Calculations on orthorhombic Pb2InNbO6 (Amm2) with MACE-MPA-0 (machine-learned potential) yield a shear modulus (Hill average) of 31.23 GPa and a Young's modulus (Hill average) of 83.06 GPa.
Calculations on rhombohedral CdFeSeTe (R3m) with PET-OMat-S (machine-learned potential) (remark: not the ground state) yield a shear modulus (Hill average) of 13.40 GPa, a Young's modulus (Hill average) of 36.29 GPa, an elastic constant C11 of 59.30 GPa, an elastic constant C12 of 31.97 GPa, an elastic constant C13 of 29.09 GPa and an elastic constant C33 of 74.34 GPa.
Calculations on monoclinic AlTaCl8 (P2) with PET-OMat-S+D3(BJ) (machine-learned potential) yield a shear modulus (Hill average) of 3.81 GPa, a Young's modulus (Hill average) of 9.60 GPa and a Poisson's ratio (Hill average) of 0.260.
With PET-MAD-S 1.6+D3(BJ) (machine-learned potential), we obtain for monoclinic Cd6S3Se2Te (Cm) a shear modulus (Hill average) of 14.05 GPa and a Young's modulus (Hill average) of 38.76 GPa.
With GFN1-xTB (tight binding), we obtain for monoclinic ordered Sn0.25Ge0.375Si0.375 (Cm) a shear modulus (Hill average) of 29.49 GPa, a Young's modulus (Hill average) of 77.33 GPa, a Poisson's ratio (Hill average) of 0.311, a Vickers hardness (empirical estimate) of 4.453 GPa, a longitudinal speed of sound in a polycrystal of 4.909 km/s and a transverse speed of sound in a polycrystal of 2.570 km/s.
With SevenNet-l3i5 (machine-learned potential), we obtain for hexagonal NaBeAs (P63/mmc) a shear modulus (Hill average) of 24.45 GPa, a Young's modulus (Hill average) of 61.67 GPa, an elastic constant C11 of 131.5 GPa, an elastic constant C12 of 42.14 GPa, an elastic constant C13 of 11.62 GPa and an elastic constant C33 of 49.39 GPa.
Calculations on cristobalite-type BPO4 (I-4) with PBEsol yield a shear modulus (Hill average) of 62.29 GPa, a Young's modulus (Hill average) of 141.6 GPa, an elastic constant C11 of 149.3 GPa, an elastic constant C12 of -29.54 GPa and an elastic constant C13 of 55.76 GPa.
Calculations on tetragonal KLaHf2O6 (P4/mmm) with PBEsol+D3(BJ)-ATM yield a shear modulus (Hill average) of 96.57 GPa, a Young's modulus (Hill average) of 245.9 GPa, an elastic constant C11 of 348.7 GPa, an elastic constant C12 of 69.93 GPa and an elastic constant C13 of 102.5 GPa.
With PBEsol, we obtain for monoclinic GeSiSb2O (Cc) a shear modulus (Hill average) of 16.00 GPa, a Young's modulus (Hill average) of 38.51 GPa, a Poisson's ratio (Hill average) of 0.203, a longitudinal speed of sound in a polycrystal of 2.919 km/s, a transverse speed of sound in a polycrystal of 1.782 km/s and an elastic Debye temperature of 203.8 K.
Calculations on tetragonal AlTaCo6 (P4/mmm) with SevenNet-l3i5 (machine-learned potential) yield a shear modulus (Hill average) of 70.05 GPa, a Young's modulus (Hill average) of 188.5 GPa, an elastic constant C11 of 248.1 GPa, an elastic constant C12 of 167.1 GPa, an elastic constant C13 of 184.5 GPa and an elastic constant C33 of 264.0 GPa.
Calculations on tetragonal HfTaO4 (P4/mmm) with SevenNet-0 (machine-learned potential) yield a shear modulus (Hill average) of 85.64 GPa, a Young's modulus (Hill average) of 231.1 GPa, an elastic constant C11 of 366.6 GPa, an elastic constant C12 of 261.6 GPa, an elastic constant C13 of 146.8 GPa and an elastic constant C33 of 458.6 GPa.
Calculations on 4H-ZnS (P63mc) (started as P63mc (form 2)) with Stillinger-Weber (force field) yield a shear modulus (Hill average) of 22.28 GPa, a Young's modulus (Hill average) of 61.14 GPa, an elastic constant C11 of 111.2 GPa, an elastic constant C12 of 65.25 GPa, an elastic constant C13 of 63.42 GPa and an elastic constant C33 of 112.0 GPa. In experiments on ZnS (F-43m), the Young's modulus is 87.6 GPa. In experiments on ZnS (cubic, F-43m), the shear modulus is 33 GPa (polycrystal, 293 K).
With MACE-MPA-0 (machine-learned potential), we obtain for hcp Au a shear modulus (Hill average) of 23.01 GPa, a Young's modulus (Hill average) of 65.35 GPa, an energy relative to the fcc structure of 6.75 meV/atom, a Poisson's ratio (Hill average) of 0.420, a longitudinal speed of sound in a polycrystal of 3.039 km/s and a transverse speed of sound in a polycrystal of 1.128 km/s. When Au (Fm-3m) is measured, the shear modulus is 27 GPa (polycrystal, pure, annealed), the Young's modulus is 78 GPa (293 K), the longitudinal speed of sound is 3.251 km/s and the transverse speed of sound is 1.19 km/s (polycrystal). When Au (phase not stated) is measured, the Poisson's ratio is 0.42 (form not known).
Calculations on monoclinic ordered MoS1.75Se0.25 (Cm) with MACE-MPA-0+D3(BJ) (machine-learned potential) yield a shear modulus (Hill average) of 43.76 GPa, a Young's modulus (Hill average) of 111.5 GPa and a Poisson's ratio (Hill average) of 0.274.
Calculations on orthorhombic TiSiO4 (Cmmm) with PBE yield a shear modulus (Hill average) of 144.5 GPa and a Young's modulus (Hill average) of 359.9 GPa.
Calculations on trigonal ordered Sc0.5Al0.5N (P3m1) with SevenNet-0 (machine-learned potential) yield a shear modulus (Hill average) of 60.44 GPa, a Young's modulus (Hill average) of 160.5 GPa, an elastic constant C11 of 233.4 GPa, an elastic constant C12 of 99.61 GPa, an elastic constant C13 of 120.0 GPa and an elastic constant C33 of 258.6 GPa.
Calculations on orthorhombic Cr2MoO9 (Cmmm) with PET-OMAD-S (machine-learned potential) yield a shear modulus (Hill average) of 103.4 GPa and a Young's modulus (Hill average) of 256.9 GPa.
With PET-OMAD-S (machine-learned potential), we obtain for cubic perovskite PbZrO3 a shear modulus (Hill average) of 76.15 GPa, a Young's modulus (Hill average) of 197.1 GPa, an elastic constant C11 of 313.4 GPa, an elastic constant C12 of 82.37 GPa, an elastic constant C44 of 57.27 GPa and a Poisson's ratio (Hill average) of 0.294. When PbZrO3 (Pm-3m) is measured, the C11 is 212 GPa (cubic perovskite, single crystal, paraelectric phase, 151 K above Tc, slightly clamped, Brillouin light scattering) and the C44 is 62.6 GPa (cubic perovskite, single crystal, paraelectric phase, close to the antiferroelectric transition temperature, Brillouin light scattering).
With rev-vdW-DF2, we obtain for c-BAs a shear modulus (Hill average) of 124.2 GPa, a Young's modulus (Hill average) of 284.6 GPa, an elastic constant C11 of 266.6 GPa, an elastic constant C12 of 67.82 GPa and an elastic constant C44 of 144.1 GPa. In experiments on BAs (F-43m), the shear modulus is 128 GPa (zincblende, single crystal, averaged), the Young's modulus is 388 GPa (cubic, single crystal), the C11 is 291 GPa (single crystal, 295 K, picosecond interferometry), the C12 is 79.5 GPa (cubic, single crystal, 298 K) and the C44 is 173 GPa (single crystal, 295 K, picosecond interferometry).
Calculations on monoclinic FeCoB2 (Cc) with MACE-MPA-0 (machine-learned potential) yield a shear modulus (Hill average) of 150.1 GPa, a Young's modulus (Hill average) of 377.7 GPa, a highest zone-centre vibration of the computed cell of 737.3 cm⁻¹, an energy relative to the P21/m order of -0.043 meV/atom, a Poisson's ratio (Hill average) of 0.258 and a longitudinal speed of sound in a polycrystal of 7.935 km/s.
Calculations on orthorhombic NbWTi2O8 (Imm2) with PET-MAD-S 1.6 (machine-learned potential) yield a shear modulus (Hill average) of 80.82 GPa and a Young's modulus (Hill average) of 217.0 GPa.
Calculations on tetragonal La2PN (P4/mmm) with optB88-vdW yield a shear modulus (Hill average) of 54.64 GPa, a Young's modulus (Hill average) of 134.7 GPa, an elastic constant C11 of 155.0 GPa, an elastic constant C12 of 57.84 GPa, an elastic constant C13 of 37.94 GPa and an elastic constant C33 of 178.6 GPa.
Calculations on rhombohedral ordered Ga0.2Al0.8As (R3m) with PET-OMat-S (machine-learned potential) yield a shear modulus (Hill average) of 39.91 GPa, a Young's modulus (Hill average) of 99.44 GPa, a Poisson's ratio (Hill average) of 0.246, a Vickers hardness (empirical estimate) of 6.026 GPa, a longitudinal speed of sound in a polycrystal of 5.521 km/s and a transverse speed of sound in a polycrystal of 3.205 km/s.
Calculations on Fe6MnPt (P4/mmm) with PET-OMat-S (machine-learned potential) yield a shear modulus (Hill average) of 68.21 GPa, a Young's modulus (Hill average) of 178.7 GPa, an elastic constant C11 of 263.4 GPa, an elastic constant C12 of 66.98 GPa, an elastic constant C13 of 135.3 GPa and an elastic constant C33 of 206.8 GPa.